DFT results

Calculations on GaGeO6Si [No. 3] with PBE+D3(BJ) yield a mean atomic volume of 16.6 Å³ per atom.
With WC, we obtain for HfSi8Ti3Zr4 [No. 6] ((001) biaxial strain, ε = +0.75%) a calculated E_gap of 0.00 eV.
With LDA, we obtain for Cl2CsI [No. 166] an E_form of -1.45 eV atom⁻¹. When it is measured, the formation enthalpy is -511 kJ/mol, or -1.324 eV/atom (powder, reaction calorimetry with aqueous silver nitrate).
Calculations on H4SnN2F2 [C2/m] (+0.75% shear strain between [001] and [010]) with LDA yield an energy difference ΔE with respect to the unstrained lattice of -0.006 meV atom⁻¹ and a τ of -0.023 GPa.
Calculations on CaTiCd4Sb4 [P2/m] (-1.2% uniaxial strain along [010]) with GGA-PBEsol yield a total magnetic moment per atom of 0.18 μ_B/atom.
With GGA-PBEsol, we obtain for Ge3SSeTe [P3m1] an E_form of -0.18 eV atom⁻¹.
With B3LYP, we obtain for BGaP2 [No. 115] ((001) biaxial strain, ε = -2%) a calculated E_g^dir of 2.156 eV.
Calculations on Ga3N2P [No. 186] (at 3 GPa) with AM05 yield a mean atomic volume of 13.9 Å³ per atom.